Formula & Symmetry & Method & Result & measured \\
\hline
monoclinic CaCo₄O₈ & C2/m, no. 12 & r²SCAN+U & C44 33.3 GPa; C55 27.1 GPa; C66 103 GPa; C15 5.7 GPa; C25 -7.6 GPa; C35 -0.7 GPa & - \\
cubic FeGeMnTa & F4̄3m, no. 216 & r²SCAN shifted to the HSE06 gap & α_direct at λ = 589 nm 4.6 per μm; ideal solar cell efficiency for a 0.5 μm thick absorber with direct absorption only 13.4 % & - \\
triclinic C₁₄H₁₂CdN₄O₂S₂ & P1̄, no. 2 & r²SCAN+rVV10 & number of 2p electrons per nitrogen atom in filled states 3.7; normalized first moment of the occupied N 2p projected density of states about the VBM -3.63 eV; number of 1s electrons per hydrogen atom in filled states 0.7; normalized first moment of the occupied H 1s projected density of states about the VBM -6.02 eV; number of 3p electrons per sulfur atom in filled states 4.4; normalized first moment of the occupied S 3p projected density of states about the VBM -1.96 eV & - \\
RbNaPbO3 & C2/c & r2SCAN & nearest-neighbour bond length d(Pb–O) 2.03 Å; nearest-neighbour bond length d(Na–O) 2.27 Å; nearest-neighbour bond length d(Rb–O) 2.98 Å & - \\
monoclinic Ge₂Na₆Se₇ & C2/c, no. 15 & r²SCAN+rVV10 & volume per atom 25.8 Å^3/atom & volume 26.40 Å³/atom (293 K, diffraction) \\
orthorhombic C₃H₄BrN₃O₃Pb & Pna2₁, no. 33 & r²SCAN+rVV10 & energy above hull (E_hull) 138 meV per atom; crystal binding energy relative to isolated atoms 4.62 eV per atom; density ρ 3.78 g cm⁻³; formation energy per atom including spin-orbit coupling -0.596 eV per atom & - \\
triclinic AgCd₂O₆Te & P1, no. 1 & HSE06 & calculated band gap 1.90 eV & - \\
Zr2At3Br3 & P-62m & r²SCAN shifted to the HSE06 gap + spin-orbit coupling & refractive index extrapolated to infinite wavelength 2.82; high-frequency relative permittivity 7.92; long-wavelength birefringence 1.374; 589 nm birefringence 0.842; lowest photon energy with direct absorption coefficient α_dir ≥ 1 μm⁻¹ 1.09 eV; calculated energy difference ΔE (absorption onset minus band gap) 0.33 eV & - \\
orthorhombic CrTaZr & Imma, no. 74 & r2SCAN & average Bader charge of Zr 1.22 e; average Bader charge of Ta -0.70 e; average Bader charge of Cr -0.52 e & - \\
orthorhombic AgK₂S₄V & Fddd, no. 70 & r²SCAN+rVV10 & electric field gradient (EFG) Vzz at vanadium nuclei 1.77 ×10²¹ V/m²; ηQ(V) 0.83; magnitude of e²qQ/h at the V site 2.23 MHz; highest zero-field quadrupole resonance frequency of the V nuclei 0.442 MHz; electric field gradient (EFG) Vzz at sulfur nuclei -4.15 ×10²¹ V/m²; ηQ(S) 0.98 & - \\
monoclinic AsBiF₈ & P2₁/m, no. 11 & r²SCAN + spin-orbit coupling & r²SCAN energy gap with spin-orbit interaction 4.76 eV & - \\
CdTiO3 & Pnma & r²SCAN shifted to the HSE06 gap & a-axis refractive index at 589 nm 2.48; refractive index for 589 nm light polarised parallel to the b-axis 2.46; real part of the refractive index for E ∥ c at 589 nm 2.47 & - \\
orthorhombic Ba₃Pd₂Sb₃ & Cmcm, no. 63 & r²SCAN+rVV10 & Ba-5d N(EF) per eV per Ba atom 0.13; Pd-4d N(EF) per eV per Pd atom 0.20; Sb-5s N(EF) per eV per Sb atom 0.009; Sb-5p N(EF) per eV per Sb atom 0.30 & - \\
In8SnBi6 & R-3 & r²SCAN+rVV10 & electric field gradient (EFG) Vzz at tin nuclei 4.37 ×10²¹ V/m²; ηQ(Sn) 0.00; electric field gradient (EFG) Vzz at bismuth nuclei 32.8 ×10²¹ V/m²; ηQ(Bi) 0.13; magnitude of e²qQ/h at the Bi site 335 MHz; highest zero-field quadrupole resonance frequency of the Bi nuclei 55.7 MHz & - \\
rhombohedral BPd₆SiSr₂ & R3̄m, no. 166 & r2SCAN & G 34.8 GPa; elastic modulus (E) 94.6 GPa; Poisson coefficient 0.36; density ρ 7.82 g cm⁻³; K 112 GPa; universal anisotropy factor AU 0.59 & - \\
orthorhombic Br₇K₃Mg₂ & Cmmm, no. 65 & HSE06 & calculated direct gap Eg^dir 4.75 eV; calculated band gap with SOC 4.43 eV & - \\
orthorhombic B₃Mo₃Pt & Cmcm, no. 63 & r2SCAN & closest B–B contact distance 1.80 Å; nearest-neighbour bond length d(Pt–B) 2.20 Å; nearest-neighbour bond length d(Mo–B) 2.29 Å & - \\
tetragonal As₂CrNiSr & I4̄m2, no. 119 & r2SCAN & electric field gradient (EFG) Vzz at arsenic nuclei 5.54 ×10²¹ V/m²; ηQ(As) 0.60; magnitude of e²qQ/h at the As site 41.7 MHz; highest zero-field quadrupole resonance frequency of the As nuclei 22.1 MHz & - \\
orthorhombic Pd₃Pt₂V & Cmmm, no. 65 & r2SCAN & ε′(633 nm) -10; imaginary relative permittivity (2nk) at 633 nm 35 & - \\
Rb3Ca2Br6F & I4/mmm & r²SCAN+rVV10 & valence-band separation Ev1 − Ev2 0.00 eV & - \\
Mg3NbRh4 & I4/mmm & r2SCAN & E_f -0.62 eV per atom & - \\
LaNiIrGe2 & I-4m2 & r2SCAN & σ_abs/V for a small spherical nanoparticle in water at λ = 400–700 nm 16 μm²/μm³; σ_abs/V for a small spherical nanoparticle in water at λ = 700–1350 nm 8.0 μm²/μm³ & - \\
rhombohedral K₄O₈ScTl₃ & R3̄m, no. 166 & HSE06 & calculated band gap with SOC 2.25 eV & - \\
monoclinic C₂CoFeLi₆O₁₄P₂ & Pm, no. 6 & r²SCAN+U & mh* along a 3.0 mₑ & - \\
Y3NiSn3Ge2 & P-62m & r2SCAN & imaginary part of the interband dielectric function at 0.5 eV 96; imaginary part of the interband dielectric function at 0.75 eV 39; imaginary part of the interband dielectric function at 1 eV 32; imaginary part of the interband dielectric function at 1.25 eV 22; imaginary part of the interband dielectric function at 1.5 eV 25; imaginary part of the interband dielectric function at 2 eV 21 & - \\
tetragonal Hf₅Sb₂Sn & I4/mcm, no. 140 & r2SCAN & imaginary part of the interband dielectric function at 3 eV 12; imaginary part of the interband dielectric function at 5 eV 12 & - \\
tetragonal RbCmS₄ & P4/nbm, no. 125 & r²SCAN+rVV10 & electron effective mass 0.75 mₑ & - \\
orthorhombic NbO₄Ta & Cmmm, no. 65 & r2SCAN & DOS at EF with SOC 0.45 per eV per atom; E_coh with spin-orbit coupling 6.99 eV per atom & - \\
monoclinic Cl₆HgNp₂ & C2/m, no. 12 & r²SCAN+rVV10 & normalized first moment of the occupied Cl 3p projected density of states about the VBM -3.66 eV & - \\
monoclinic GeY₂Zn & P2₁/m, no. 11 & r2SCAN & bulk modulus K 74 GPa & - \\
orthorhombic Hf₂Ir₅Pt & Pbam, no. 55 & r2SCAN & σ_abs/V for a small spherical nanoparticle in water at λ = 400–700 nm 9.4 μm²/μm³; σ_abs/V for a small spherical nanoparticle in water at λ = 700–1350 nm 4.9 μm²/μm³ & - \\
tetragonal CoRhW₂ & I4/mmm, no. 139 & r2SCAN & color coordinate L* 84; CIE a* 0.00; CIE b* 3; CIELAB chroma 3 & - \\